Calculated properties

According to linear response in r2SCAN, ScS [P63/mmc, no. 194] has a λ_ep of 0.30. Experiment gives ScS (rocksalt, Fm-3m) an electron–phonon coupling constant of 0.61 (ceramic, by McMillan's formula, specific heat with McMillan formula). According to r2SCAN, the (130) facet of Y2CuSn6 [Cmmm, no. 65] has a specific surface energy of 0.80 J/m2. At the HSE06 level, wolframite-type ScNbO4 (remark: without LO-TO splitting) shows a top zone-centre optical mode of 837 cm⁻¹. At the r2SCAN level, γ-TiCu shows a heat of formation of -0.14 eV/atom. Experimentally, TiCu (P4/nmm) has a formation enthalpy of -22.2 kJ/mol, or -0.115 eV/atom (powder, calorimetry).